First-principles data

optB88-vdW gives Ba2SnTiO6 in P4/mmm (+3% biaxial strain in the (110) plane) a calculated band gap of 2.07 eV.
DFT-PBEsol predicts that AlInGa2S6 in #146 has a calculated band gap of 1.07 eV.
HSEsol predicts that NaTaO3 in #161 has a calculated band gap of 4.27 eV. In experiments on NaTaO3 (orthorhombic, Pnma), the band gap is 4.1 eV (direct).
mBJ gives Sc2TaNbO8 in #3 (P2-type order, 75% pairs of dissimilar atoms) a calculated band gap of 4.44 eV.
GW (G0W0 from PBE) gives wurtzite GaAs in P63mc a calculated band gap of 1.28 eV. In the lab, GaAs (phase not stated) shows a band gap of 1.43 eV (low-temperature grown).
optB88-vdW gives Lu4Ti3O12 in R-3 (-2% biaxial strain in the (0001) plane) a calculated band gap of 3.08 eV.
DFT-PBE gives BaMnSb2 in #139 (biaxial ε_∥ = -0.5%, (001) plane) a calculated band gap of 0.00 eV.
RPBE predicts that Sc3SnC in Pm-3m has a calculated band gap of 0.00 eV.
mBJ gives Li2HfO3 in #12 a calculated band gap of 6.27 eV.
DFT-r2SCAN gives In2GaAlO6 in #187 (biaxial ε_∥ = -1%, (0001) plane) a calculated band gap of 2.60 eV.
LDA (VWN) gives Mg2SbBr in #160 a calculated band gap of 0.00 eV.
DFT-PBEsol gives Ge3N4 in #159 (biaxial ε_∥ = -1.5%, (11-20) plane) a calculated band gap of 2.30 eV.
DFT (LDA) gives CdZnSSe in #156 (+3% biaxial strain parallel to (11-20), zero out-of-plane strain) a calculated band gap of 0.45 eV. Experiment gives Cd0.5Zn0.5S0.5Se0.5 (wurtzite, P63mc) a band gap of 2.45 eV (film, 300 K, optical transmission).
HSE06@PBE gives Cd2HgZn3Te6 in #156 (P3m1-type order, 10% pairs of dissimilar atoms) a calculated band gap of 0.98 eV.
GW (G0W0 from PBE) gives zincblende ZnS in #216 a calculated band gap of 3.31 eV. Measurements on ZnS (F-43m) find a band gap of 3.6 eV (sphalerite).
DFT-HSE06 gives wurtzite AlN in #186 a calculated band gap of 5.55 eV. When AlN (P63mc) is measured, the band gap is 6.2 eV (wurtzite, 300 K, direct).
rSCAN gives Ti4Ru2CN in #164 a calculated band gap of 0.00 eV.
PBE0@PBE predicts that ZnSiN2 in #160 (at 5 GPa) has a calculated band gap of 3.11 eV.
DFT-PBEsol gives Mo4SSe7 in #156 (biaxial ε_∥ = -0.8%, (0001) plane) a calculated band gap of 0.56 eV.
HSE06@PBE predicts that B1 PbS (+1% biaxial strain parallel to (001), zero out-of-plane strain) has a calculated band gap of 0.93 eV. In the lab, unstrained PbS (NaCl type, Fm-3m) shows a band gap of 0.42 eV.
GW (G0W0 from PBE) gives TiSnS4 in #164 (+2.4% biaxial strain parallel to (0001), zero out-of-plane strain) a calculated band gap of 1.20 eV.
DFT (LDA) gives LiBS2 in #156 (uniaxial strain ε = -1% along [0001]) (remark: doubtful: the k-points may have missed a band edge, or a crossing of bands) a calculated band gap of 0.73 eV.
DFT (LDA) gives VMoCSi in P3m1 a calculated band gap of 0.00 eV.
GFN1-xTB (tight binding) predicts that NbWS3Se in #156 (uniaxial strain ε = +2% along [11-20]) has a calculated band gap of 0.00 eV.